Simulation summary

Compound, Space group, System, Functional, Remark, Result, expt.
LaMn₂SiGeC, P4mm, -, PET-OMat-S (machine-learned potential), -, mean atomic volume 14.4 Å3/atom, -
Mn₆Te₅S, R3, +1.6% [11-20] uniaxial strain, HSE06, -, magnetization M 0.00 μB per atom, -
Cu₂CdSiSe₂Te₂, C2, -, HSE06, -, calculated minimum direct energy gap 1.371 eV, -
TaNb4Ru5, P2/m, +1.6% uniaxial strain along [001], vdW-DF-cx, -, calculated Eg 0.00 eV, -
LiIn₅S₄Se₄, P-42m, -, OFR2, -, electron effective mass m* 0.17 m_0, -
Li₂RhGa, F-43m, +2.4% equibiaxial strain in (001), LDA, -, mean atomic volume 12.8 Å3/atom, unstrained Li2RhGa (F-43m): volume 13.72 Å³/atom (diffraction)
PtPd₂Se₆, C2/m, -, rVV10, -, average DOS within approximately ±0.2 eV of the Fermi level 0.376 states/eV per atom, -
Ir₂ZnAl, Pm-3m, -, PBEsol, -, mean atomic volume 13.3 Å3/atom, -
strontium orthovanadate (Sr₃V₂O₈), C2/m, -, PBEsol, doubtful: it relaxed to a cell whose proportions differ from the given one's by over 8%, hole effective mass (harmonic mean over directions) 2.016 m_0, -
Pt₂Cu₇, P-31m, -, r²SCAN+rVV10, -, average DOS within approximately ±0.2 eV of the Fermi level 0.393 states/eV per atom, -
Na₂ZnMnCl₆, R3, -, PBEsol, -, density 2.913 g/cm3; average distance from each atom to its closest neighbor 2.497 angstrom; unit-cell parameter a 6.631 angstrom; unit-cell parameter c 17.02 angstrom; mean bond length between the Zn site and its 6 nearest neighbours 2.467 angstrom, -
NaVBr₆, F-43m, -, evGW@r²SCAN, -, calculated Eg 2.71 eV, -
carbon tetrachloride (CCl₄), C2/c, -, B3LYP, -, calculated minimum direct energy gap 6.282 eV, -
HfOSe, P4/nmm, -2.25% equibiaxial strain in (110), r²SCAN, -, calculated Eg 1.18 eV, -
NbCoAl5, P4/mmm, -, PBEsol, -, average DOS within approximately ±0.2 eV of the Fermi level 0.493 states/eV per atom, -
CaIn₂CdCl₆, R3, -, HSE06, -, electron effective mass m* 0.84 m_0, -
LiBeP, P63/mmc, -, revTPSS, -, hole effective mass (harmonic mean over directions) 0.466 m_0, -
Zn₄O₃Se, I-42m, -, HSE06, -, calculated Eg 1.88 eV, -
Pt₉LiAg₂, P-3m1, +0.8% equibiaxial strain in (0001), r²SCAN, -, average DOS within approximately ±0.4 eV of the Fermi level 0.745 states/eV per atom; energy relative to the unstrained structure 1.888 meV atom⁻¹; ⟨σ∥⟩ (tension positive) 2.571 GPa, -
MnGa2SbO8, Cmmm, at 20 GPa, r²SCAN, -, mean atomic volume 9.4 Å3/atom, -
TiTa₂VS₈, P2/m, -, PBEsol+DMFT, -, largest long-lived d-shell local moment in the paramagnetic state 1.567 μB; largest instantaneous d-shell moment m_inst 2.238 μB; quasiparticle mass enhancement factor m*/mb 2.402, -
rorisite (CaFCl), -, -1.2% equibiaxial strain in (001), HSE06, -, calculated Eg 7.27 eV, -
FeCoSi, P6₃/mmc, -, RPA@PBEsol, doubtful: it includes the strain energy of another functional's geometry, formation energy -0.25 eV atom⁻¹, -
Cu3Se2, R32, at 8 GPa, r²SCAN, -, mean atomic volume 15.5 Å3/atom, Cu3Se2 (P-421m) at ambient pressure: volume 17.54 Å³/atom (diffraction)
Fe₂Pd₈Ru, C2/m, -, r²SCAN, -, average DOS within approximately ±0.4 eV of the Fermi level 0.703 states/eV per atom; near-EF spin polarization -42.28 %; maximum site-projected spin moment 3.464 μB, -
TiMo₃, Fm-3m, -, HSE06, -, formation energy -0.07 eV atom⁻¹, -
TaSiGe, P3₁12, -, PBEsol, "doubtful: the average over energy may be far from the value at the Fermi level itself, and can even change the other way", average DOS within approximately ±0.2 eV of the Fermi level 0.356 states/eV per atom, -
AlSiO₃, P-31m, -, vdW-DF2, -, hole effective mass (harmonic mean over directions) 0.942 m_0, -
CrTi₃C₂N₂, P3m1, -, r²SCAN, -, bulk elastic modulus 269 GPa, -
Sn₃NbS₃Se₅, P3m1, -, r²SCAN+rVV10, -, mean atomic volume 24.1 Å3/atom, -
Zr₂Ru₃PtSi₂Ge, Amm2, -, WC, doubtful: it includes the strain energy of another functional's geometry, formation energy -0.73 eV atom⁻¹, -
FeCoPdNi, P2/m, -, PBEsol, -, average DOS within approximately ±0.2 eV of the Fermi level 0.918 states/eV per atom; average band velocity magnitude at EF 3.203 10⁵ m/s; near-EF spin polarization -67.48 %; maximum site-projected spin moment 2.800 μB, -